First-principles data

r²SCAN run on orthorhombic Mn3Ge2As (space group Cmcm, No. 63) finished: volume = 17 Å³ per atom
HSE06 run on LuOCl (space group R-3m) finished: calculated least direct gap = 6.36 eV
HSE06 run on cubic HgCo2O4 (space group Fd-3m, No. 227) finished: calculated least direct gap = 3.43 eV
r²SCAN run on tetragonal Mn4PdAg (space group P4/mmm, No. 123) finished: formation energy = -0.2 eV per atom
r²SCAN run on orthorhombic LaRh2Zn (space group Cmcm, No. 63) finished: formation energy = -0.5 eV per atom
PBE run on Heusler MgNi2Sb finished: shear modulus = 38 GPa, Young's modulus = 103 GPa
r²SCAN run on LiCr2O4 (space group C2/m) finished: density = 4.20 g/cm³, cohesive energy = 5.14 eV/atom, states at Fermi level = 0.097 per eV per atom
r²SCAN run on trigonal LiCdP7 (space group P321, No. 150) finished: formation energy = -0.2 eV per atom
r2SCAN+U run on Rb3TiF6 (space group I4/mmm) finished: formation energy = -3.3 eV per atom
r2SCAN+rVV10 run on trigonal Sc2OCl (space group P-3m1, No. 164) finished: depth of a free layer's highest filled level below the vacuum's = 3.93 eV, step in the vacuum level across a free layer = 0.00 eV, calculated excess of a free layer's band gap over the crystal's = 0.00 eV, net moment of a free layer = 0 μB per nm², exfoliation energy = 17.2 meV/Å²
HSE06 run on Rb2Lu3AuO6 (space group R-3m) finished: volume = 16 Å³ per atom
r²SCAN run on hexagonal Ba6V2W2O17 (space group P63/mmc, No. 194) finished: net magnetic moment = 0.0 μB per atom
r²SCAN run on tetragonal Co5Ni (space group P4/mmm, No. 123) finished: formation energy = 0.0 eV per atom
HSE06 run on tetragonal K2Ba2OTe2 (space group I4/mmm, No. 139) finished: calculated least direct gap = 2.87 eV
r2SCAN+D4 run on monoclinic Hg3O2Cl2 (space group P21/c, No. 14) finished: volume = 20 Å³ per atom [experimental value: volume 19.60 Å³/atom (diffraction)]
r2SCAN+rVV10 run on YBiSe3 (space group P21/m) finished: formation energy = -1.3 eV per atom
r²SCAN run on tetragonal Pd5PbTe2 (space group I4/mmm, No. 139) finished: density = 9.87 g/cm³, energy above competing phases = 21 meV/atom, cohesive energy = 3.83 eV/atom, states at Fermi level = 0.41 per eV per atom
r2SCAN+rVV10 run on cubic Cs2Sn2O3 (space group I213, No. 199) finished: formation energy = -1.6 eV per atom
r2SCAN+rVV10 run on β-MnO2 (space group P42/mnm, No. 136) finished: formation energy = -2.1 eV per atom [experimental value: formation enthalpy -520.03 kJ/mol, or -1.7966 eV/atom (pyrolusite, β)]
LDA run on Li4Fe2Zr2O9 (space group Cmmm), compare: mixture finished: volume in LDA = 10.46 Å³ per atom, formation energy in LDA = -2.530 eV per atom, largest moment on an atom in LDA = 3.35 μB
a test of r2SCAN+U+rVV10's magnetic order (no splitting calculated) run on monoclinic Co2(PO4)F (space group C2/m, No. 12) finished: mean altermagnetic splitting in HSE06 = 0.000 eV
r²SCAN run on orthorhombic NaFeC2 (space group Amm2, No. 38) finished: net magnetic moment = 0.8 μB per atom
r2SCAN+D4 run on tetragonal NH4ClO2 (space group P-421m, No. 113) finished: formation energy = -0.4 eV per atom
PBE run on rhombohedral MgZrN2 (space group R-3m, No. 166) finished: net magnetic moment = 0.0 μB per atom
r²SCAN run on NaVO2 (space group P63/mmc) finished: formation energy = -2.4 eV per atom
r2SCAN+U run on monoclinic NaCr2O4 (space group P21/m, No. 11) finished: density = 3.89 g/cm³, energy above competing phases = 58 meV/atom, states at Fermi level = 0.38 per eV per atom
r2SCAN+rVV10 run on cubic Mn3Se4 (space group Fd-3m, No. 227) (remark: the magnetic order is undecided) finished: largest atomic moment = 4.15 μB, magnetisation = 0.61 T, size of the spin polarisation at Fermi level = 100 %, lead of parallel spins over the best other order = -3 meV per magnetic atom
HSEsol run on NaCl-type LaP finished: volume = 27 Å³ per atom [experimental value: volume 27.34 Å³/atom (diffraction)]
r2SCAN+rVV10 run on BaAg4TeSe2 (space group P4/mmm) finished: density = 7.27 g/cm³, energy above competing phases = 44 meV/atom, cohesive energy = 3.49 eV/atom
r²SCAN run on orthorhombic CsRuWO6 (space group Imma, No. 74) finished: formation energy = -1.9 eV per atom
HSE06 run on cubic LiCaBi (space group F-43m, No. 216) finished: density = 4.51 g/cm³
r2SCAN+U run on orthorhombic LiFeF4 (space group Pbcn, No. 60) finished: volume = 10 Å³ per atom